Simulation summary

| compound | space group | case | functional | remark | result | measured |
|---|---|---|---|---|---|---|
| C | Fd-3m | -0.5% biaxial strain in the (001) plane | PET-MAD-S 1.6 (machine-learned potential) | - | volume 6 Å³/atom | unstrained C (Fd-3m): volume 5.67 Å³/atom (303 K, diffraction) |
| GaSbSeTe₂ | - | 2D slab | HSE06@PBE | doubtful | electron affinity 4.9 eV | - |